Simulation summary

hexagonal MnHoO3 (P6_3cm) | rev-vdW-DF2 | C33 330 GPa | C44 93.6 GPa | C66 56.3 GPa
Sn2P2Se6 (P2_1/c) | vdW-DF2 (remark: it relaxed far from the starting structure) | cell volume per atom 29.9 Å^3/atom; vs measured: volume = 25.25 Å³/atom (diffraction)
double perovskite NbYSr2O6 | RPBE | cell parameter a 5.890 angstrom | b 5.978 angstrom | lattice parameter c 10.218 angstrom | beta 124.97 deg
hexagonal FeGe (P6/mmm) | MS2 | cell parameter a 4.879 angstrom | lattice parameter c 4.035 angstrom; vs measured: a = 4.995, c = 4.053 Å (hexagonal B35 (CoSn-type) kagome, undistorted 1x1x1, single crystal, 300 K, single-crystal X-ray diffraction)
Ga4SnSe7 (Pc) | revPBE+D3 (remark: D3 may have made this false) | heat of formation -0.55 eV per atom
BN (F-43m) | DFT (PBEsol) | G_iso 388 GPa | polycrystalline Young's modulus E 872 GPa | orientation-averaged Poisson's ratio 0.123 | C11 793 GPa | C12 183 GPa | C13 183 GPa; vs measured: shear modulus = 409 GPa (cubic, isotropic average), Young's modulus = 850 GPa (cubic, polycrystal, bulk, 100 nm indent depth, nanoindentation), Poisson's ratio = 0.12 (cubic, polycrystal, 298 K), C11 = 820 GPa (cubic, 298 K), C12 = 190 GPa (cubic (c-BN))
monoclinic B2S3 | vdW-DF3-opt2 | calculated band gap Eg 1.79 eV; vs measured: B2S3 (phase not stated): band gap = 3.7 eV
MoNa3O4Cl (P4/nmm), using the r²SCAN-relaxed structure | G0W0 from r²SCAN | calculated band gap Eg 7.49 eV
YbTe (Fm-3m) | r²SCAN+D4 | zone-center TO phonon frequency 120 cm^-1; vs measured: zone-centre TO phonon = 98 cm⁻¹ (IR)
B2 ScPt (Pm-3m) | AM05 | cell volume per atom 17.3 Å^3/atom; vs measured: volume = 17.48 Å³/atom (diffraction)
B19 PdTi (Pmma) | MS2 | net magnetization 0.00 μB/atom
spinel Fe2CdO4 (Fd-3m) | rev-vdW-DF2 (remark: in its own antiferromagnetic order) | net magnetization 0.00 μB/atom
NaInTe2 (I4/mcm) | DFT (LDA) | heat of formation -0.56 eV per atom
InYO3 (P6_3cm) | revPBE | high-frequency dielectric constant 4.45
ErSi (Cmcm) | vdW-DF-cx | heat of formation -0.89 eV per atom
Ni3Sn-type Mg0.75Cd0.25 | BEEF-vdW | cell parameter a 6.338 angstrom | lattice parameter c 5.142 angstrom; vs measured: a = 6.28, c = 5.08 Å (DO19)
PbB4O7 (Pmn2_1) | HSE06+D3 | cell volume per atom 8.4 Å^3/atom; vs measured: volume = 8.58 Å³/atom (293 K, diffraction)
Cr2O3 (R-3c) | PBE+U | cell parameter a 5.025 angstrom | lattice parameter c 13.749 angstrom; vs measured: a = 4.961 Å (corundum, 298 K)
FeAl2O4 (Fd-3m) | r²SCAN+U | cell volume per atom 9.7 Å^3/atom; vs measured: volume = 9.69 Å³/atom (diffraction)
alpha-NbO2 (I4_1/a) | r²SCANh | calculated band gap Eg 1.38 eV; vs measured: band gap = 0.88 eV
Rb2Cu2TiS4 (P42/mcm) | revPBE+D3 | calculated minimum direct energy gap 1.85 eV
C15 Ir2Lu | hybrid DFT (HSE06) | cell volume per atom 17.3 Å^3/atom; vs measured: volume = 17.25 Å³/atom (diffraction)
tetragonal Pb2CsBr5 (I4/mcm) | HSE06, corrected for spin-orbit coupling | calculated minimum direct energy gap 3.55 eV
γ-CuI (F-43m) | r²SCAN0 | calculated minimum direct energy gap 3.63 eV; vs measured: band gap = 3.1 eV (γ, direct)
pyrite-type NiS2 (Pa-3) | optB88-vdW (remark: in its own antiferromagnetic order) | net magnetization 0.00 μB/atom
KClO4 (Pnma) | HSEsol (remark: of the electrons alone, at long wavelengths) | refraction index 1.46 | birefringence 0.00296; vs measured: refractive index = 1.4737 (orthorhombic, anisotropic crystal)
C15 Fe2Gd | HSE06+D3 | cell parameter a 7.365 angstrom; vs measured: a = 7.367 Å (as prepared, not degassed, possible hydrogen contamination)
Al2MnO4 spinel | LAK (remark: in its own antiferromagnetic order) | net magnetization 0.00 μB/atom
FeNbSb (F-43m) | BEEF-vdW | calculated minimum direct energy gap 1.16 eV
Dy-211 (CuDy2BaO5) | r²SCAN+D4 (remark: in its own antiferromagnetic order; 4f moments left out) | net magnetization 0.00 μB/atom
hexagonal Laves phase Fe2Sc (P6_3/mmc) | RPBE | heat of formation -0.23 eV per atom
AlTa2C MAX phase (P6_3/mmc) | r²SCAN+rVV10 | energy required to separate the solid into free neutral atoms 7.63 eV per atom